First-principles data

YSc2In3N6 in Cm, O substituting for N (next to 3 In, 1 Sc and 2 Y), 16.7% O / rSCAN / theoretical maximum bandgap in the neighbourhood of the Fermi energy: 1.056 eV / theoretical occupied-unoccupied gap: 0.000 eV
trigonal selenium in P3121, Bi on a lattice site (Bi_Se), 1-in-27 replacement / r²SCAN+D3(BJ) / theoretical maximum bandgap in the neighbourhood of the Fermi energy: 0.278 eV / theoretical occupied-unoccupied gap: 0.000 eV; vs experiment: undoped Se (P3121): band gap = 1.8 eV (298 K)
Na2BiSbTe4 in P2/m, neutral Sb-on-Bi antisite, 32-atom cell / DD-RSH-CAM / theoretical maximum bandgap in the neighbourhood of the Fermi energy: 1.234 eV / theoretical occupied-unoccupied gap: 1.234 eV
tungstenite (tungsten disulfide) in P63/mmc / DD-r²SCANH / theoretical maximum bandgap in the neighbourhood of the Fermi energy: 1.577 eV / theoretical occupied-unoccupied gap: 1.577 eV; vs experiment: band gap = 1.35 eV (2H, bulk)
LaCO in C2/m, Ti substituting for La, 1 in 8 / HSE06 hybrid DFT / theoretical maximum bandgap in the neighbourhood of the Fermi energy: 3.110 eV / theoretical occupied-unoccupied gap: 0.613 eV / total magnetization of the cell: 1 μB / largest on-site spin moment: 0.052 μB
LiZrPdAl in F-43m, Ta substituting for Zr, 1 in 8 / HSE06 hybrid DFT / theoretical maximum bandgap in the neighbourhood of the Fermi energy: 1.050 eV / theoretical occupied-unoccupied gap: 0.000 eV
SrBi2O6 in P-31m / DFT (PBEsol) / theoretical maximum bandgap in the neighbourhood of the Fermi energy: 1.940 eV / theoretical occupied-unoccupied gap: 1.397 eV; vs experiment: optical gap = 2.0 eV (diffuse reflectance)
wurtzite CdS in P63mc / HSE06 hybrid DFT / theoretical maximum bandgap in the neighbourhood of the Fermi energy: 2.213 eV / theoretical occupied-unoccupied gap: 2.213 eV; vs experiment: band gap = 2.58 eV (at 1.3 K)
monoclinic Al5 As5 In2 P2 in Cm / SOGGA / theoretical maximum bandgap in the neighbourhood of the Fermi energy: 0.916 eV / theoretical occupied-unoccupied gap: 0.916 eV
monoclinic Ga1 N4 Sc2 Y1 in Pm, Mg-on-Sc substitution (Mg_Sc) (site 2 of 2), 1-in-8 replacement / HSE06 hybrid DFT (remark: doubtful: the moment doesn't fit the electron count, so bands are partly filled on this k-mesh) / theoretical maximum bandgap in the neighbourhood of the Fermi energy: 2.266 eV / theoretical occupied-unoccupied gap: 0.000 eV / total magnetization of the cell: 0.750 μB / largest on-site spin moment: 0.205 μB
triclinic Ga1 H1 S1 in P1, P-on-S substitution (P_S) (site 1 of 2), 1-in-8 replacement / DD-RSH-CAM / theoretical maximum bandgap in the neighbourhood of the Fermi energy: 1.579 eV / theoretical occupied-unoccupied gap: 1.438 eV / total magnetization of the cell: 1 μB / largest on-site spin moment: 0.279 μB
monoclinic Cd1 Mg1 S1 Se1 in Cm, neutral Mg-site vacancy (V_Mg) (next to 1 S and 3 Se), 36-atom host supercell / HISS / theoretical maximum bandgap in the neighbourhood of the Fermi energy: 2.142 eV / total magnetization of the cell: 2 μB / largest on-site spin moment: 0.444 μB
K2ScBiTe4 in P2/m / DD-RSH-CAM / theoretical maximum bandgap in the neighbourhood of the Fermi energy: 2.117 eV / theoretical occupied-unoccupied gap: 2.117 eV
gahnite (zinc aluminate), Be-on-Zn substitution (Be_Zn), 1-in-8 replacement / HSE06 hybrid DFT / theoretical maximum bandgap in the neighbourhood of the Fermi energy: 6.190 eV / theoretical occupied-unoccupied gap: 6.190 eV
Ba4Sn3O10 in I4/mmm, Ta substituting for Sn (site 2 of 2), 1 in 6 / r2SCAN meta-GGA / theoretical maximum bandgap in the neighbourhood of the Fermi energy: 2.131 eV / theoretical occupied-unoccupied gap: 0.000 eV
Ag3PS4 in Pmn21, Sb substituting for P, 1 in 4 / HSE12 / theoretical maximum bandgap in the neighbourhood of the Fermi energy: 2.285 eV / theoretical occupied-unoccupied gap: 2.285 eV; vs experiment: undoped Ag3PS4 (Pmn21): optical gap = 2.43 eV (at room temperature, by diffuse reflectance)